DFT results

compound, space group, case, theory, remark, result, experiment
B12AsP, R3m, -, DFT (PBEsol), -, G_H 180.1 GPa; Young's modulus (Voigt–Reuss–Hill average) 414.3 GPa; highest Γ-point phonon frequency of the simulation cell 1036 cm-1; mixing energy relative to B₆P and B₆As in the R3̄m structure 4.110 meV/atom; Hill-averaged Poisson ratio 0.150; longitudinal wave velocity of the polycrystalline aggregate 11.82 km/s, -
orthorhombic Al₂Cu(110), Immm, 6.8 Å thick, DFT (PBE), -, average nearest-neighbour interatomic distance 2.686 Å; extent of the slab's atomic coordinates along the surface normal 4.663 Å; shortest interatomic distance 2.654 Å, -
monoclinic ordered InSe₀.₇₅S₀.₂₅, Cm, -, PET-OMAD-S+D3(BJ) (machine-learned potential), -, wavenumber of the lowest-lying optical phonon at the Brillouin zone centre (negative if imaginary) 39.55 cm-1, -
tetragonal NiCu₂Zn, P4/mmm, "neutral zinc-on-nickel antisite defect (Zn(Ni)), 32-atom cell, chemical potentials of the pure elements", r2SCAN meta-GGA, -, formation energy 0.33 eV, -
hexagonal ordered Ge₁.₅Sn₁.₅N₄, P6̄, -, HSE06 hybrid DFT, -, computed band gap 2.06 eV, -
orthorhombic CrAlO₂Cl₂, Pmm2, -, optB86b-vdW+U, -, largest local spin magnetic moment μ_spin 2.952 Bohr magnetons, -
rhombohedral ordered Mg₀.₅Hg₀.₅Te(112̄0), R3m, 4.6 Å thick, DFT-LDA, doubtful: it includes the strain energy of another functional's geometry, surface energy σ 0.29 J/m², -
triclinic In₂GaAlSe₄S₂, P1, -, DFT (PBE), -, V/N 22.8 Å³ per atom, -
orthorhombic Ta₄Nb₄C₇P, Imm2, -, rev-vdW-DF2, doubtful: it includes the strain energy of another functional's geometry, mixing energy relative to TaNbP₂ and TaNbC₂ in the Pmm2 structure 73.29 meV/atom, -
monoclinic Ca₄CTeI₂, C2/m, -, HSE06@PBE, -, computed minimum direct band gap 1.837 eV, -
ScSb₃SeTe₅, -, 2D sheet, HSE06 hybrid DFT, -, computed band gap 1.15 eV, -
rhombohedral PtCoO₂, R3̄m, "silver at the cobalt position (Ag(Co)), substitution level 1/7", WC, doubtful: it includes the strain energy of another functional's geometry, substitution energy 4.42 eV, -
NbAs, I41md, "(110) surface, 4.9 Å film", DFT (PBE), -, electron work function 4.62 eV, -
NbSeTe, P63mc, "sheet, 2 layers", PBE+D3(BJ), -, cleavage energy 0.63 J/m², -
monoclinic MoSeTe, Cm, -, rev-vdW-DF2, -, unit-cell parameter a 27.91 Å; b-axis lattice constant 3.417 Å; unit-cell edge length c 5.909 Å; β (conventional cell) 102.0 deg, -
monoclinic Ti₂Ta₂Si₃Ge, Pm, "gallium at the germanium position (Ga(Ge)), substitution level 1/4", r2SCAN meta-GGA, -, unit-cell parameter a 4.645 Å; b-axis lattice constant 3.520 Å; unit-cell edge length c 7.648 Å; average of the 8 shortest interatomic distances from the doping site 2.724 Å; relative change in mean atomic volume -0.027 %, -
orthorhombic NaO₄Cl, -, "neutral chlorine monovacancy (V(Cl)), 36-site supercell", DFT (PBEsol), -, mean outward NN displacement Δr around the defect -0.219 Å; maximum displacement of a host atom from its unrelaxed position 1.039 Å, -
hexagonal ordered InSe₀.₅S₀.₅, P6̄m2, "silicon at the indium position (Si(In)) (next to 1 In and 3 Se), 6.25% Si-doped, under +0.8% (0001) epitaxial strain", HSE06 hybrid DFT, -, computed widest band gap in the vicinity of the Fermi level 0.918 eV; computed gap between the highest occupied and lowest unoccupied levels 0.000 eV, -
WMoS4, P-3m1, -, HSE06 hybrid DFT, -, computed widest band gap in the vicinity of the Fermi level 1.286 eV; computed gap between the highest occupied and lowest unoccupied levels 1.286 eV, "WMoS4 (alloy, P63/mmc): band gap = 1.4 eV (photoluminescence at ambient conditions)"
monoclinic ordered Hf₀.₇₅Zr₀.₂₅S₂, C2/m, "bromine at the sulfur position (Br(S)) (site 1 of 4), 12.5% Br substitution", HSE06 hybrid DFT, -, computed widest band gap in the vicinity of the Fermi level 1.191 eV; computed gap between the highest occupied and lowest unoccupied levels 0.000 eV, -
orthorhombic Nb₃TiO₈(010), Cmmm, 10.4 Å thick, DFT (PBE), -, surface energy σ 0.57 J/m², -
orthorhombic ordered Ti₀.₄Zr₀.₆N, Immm, -, DFT-LDA, -, computed band gap 0.00 eV, -
cubic ZrN(001), -, 6.8 Å thick, r2SCAN+rVV10, doubtful: it includes the strain energy of another functional's geometry, surface energy σ 1.84 J/m², -
trigonal WMoSe₃Te, P3m1, -, rev-vdW-DF2, -, unit-cell parameter a 3.361 Å; unit-cell edge length c 13.30 Å, -